PtFe (space group Pm3̄m)
functional: r²SCAN
remark: not the ground state
maximum spin magnetic moment on a single atom: 3.289 μB
expt.: PtFe (P4/mmm): ordered moment = 2.8 μB (for Fe)

MnCoVO4 (space group C2/m)
functional: PBE+U
maximum spin magnetic moment on a single atom: 4.630 μB

LaCeCu2Sn2 (space group P-6m2)
functional: GGA-PBEsol
maximum spin magnetic moment on a single atom: 0.596 μB

Mn₂CrCSi (space group I4/mcm)
functional: GGA-PBE
maximum spin magnetic moment on a single atom: 1.370 μB

Ta6Fe8Ni8Ge7 (space group Fm-3m)
functional: GGA-PBE
maximum spin magnetic moment on a single atom: 1.330 μB

MnZn (space group Pm3̄m)
functional: GGA-PBEsol
maximum spin magnetic moment on a single atom: 2.798 μB
expt.: Mn0.50Zn0.50 (alloy, β1, CsCl type, Pm-3m): ordered moment = 3.4 μB (for Mn, canted, total Mn moment, neutron diffraction)

TlCo₆InO₈ (space group I4/m)
functional: PBE+U
maximum spin magnetic moment on a single atom: 2.600 μB

Cs2VPbCl6 (space group Fm-3m), on the lattice of Cs2VPbBr6
functional: LAK
maximum spin magnetic moment on a single atom: 2.669 μB

Cs₃Cd₂CoF₉ (space group Amm2)
functional: r²SCAN
maximum spin magnetic moment on a single atom: 2.770 μB

MnCl₂ (space group C2/m)
functional: GGA-PBE
maximum spin magnetic moment on a single atom: 4.332 μB

SbVSe₄, two-dimensional (2D) nanosheet
functional: GGA-PBE
remark: not the ground state; doubtful
maximum spin magnetic moment on a single atom: 1.140 μB

Ta₄FeTe₄Se₄ (space group F4̄3m)
functional: GGA-PBE
remark: not the ground state
maximum spin magnetic moment on a single atom: 3.033 μB

Ta₆Co₁₆GeSi₆ (space group Fm3̄m)
functional: GGA-PBE
maximum spin magnetic moment on a single atom: 0.000 μB

Na₂CoAlF₇ (space group Imma)
functional: PBE+U
maximum spin magnetic moment on a single atom: 2.790 μB
expt.: Na2CoAlF7 (phase not stated): ordered moment = 1.9 μB (for Co, 1.6 K, neutron diffraction)

CaZnFe₄O₈ (space group R3m)
functional: PBE+U
maximum spin magnetic moment on a single atom: 4.094 μB

beta-Co
functional: GGA-PBEsol
maximum spin magnetic moment on a single atom: 1.690 μB
expt.: Co (cubic close-packed (fcc), nanocrystalline, Fm-3m): ordered moment = 1.8 μB (film, 21.6 nm, for Co, 300 K, SQUID magnetometry)

Nb4VN5 (space group I4/mmm)
functional: GGA-PBE
remark: doubtful
maximum spin magnetic moment on a single atom: 1.031 μB

Mn₃Pd₅Ni₆As₇ (space group P6̄)
functional: GGA-PBE
maximum spin magnetic moment on a single atom: 2.240 μB

EuRu₂GaAs (space group I4mm), biaxially strained by +1.5% in the (001) plane
functional: GGA-PBE
maximum spin magnetic moment on a single atom: 6.482 μB
energy difference ΔE with respect to the unstrained lattice: 3.733 meV per atom
mean in-plane stress (negative in compression): 2.419 GPa

FeAlO3 (space group R32), at 4 GPa
functional: r²SCAN
maximum spin magnetic moment on a single atom: 3.771 μB

CrCl3, sheet
functional: r²SCAN
maximum spin magnetic moment on a single atom: 2.960 μB

Lu₄Ni₉As₅ (space group R3̄m)
functional: GGA-PBE
maximum spin magnetic moment on a single atom: 0.000 μB

MnZn2O3 (space group Immm)
functional: PBE+U
maximum spin magnetic moment on a single atom: 4.590 μB

NiClI, two-dimensional (2D) nanosheet
functional: PBE+U
maximum spin magnetic moment on a single atom: 1.724 μB